BiNbO4 (P2/c)
functional: GGA-PBE
volume: 13.6 Å³/atom
measured: BiNbO4 (P-1): volume = 13.55 Å³/atom (diffraction)

NbBr3 (P63/mcm)
functional: r²SCAN+rVV10
volume: 29.1 Å³/atom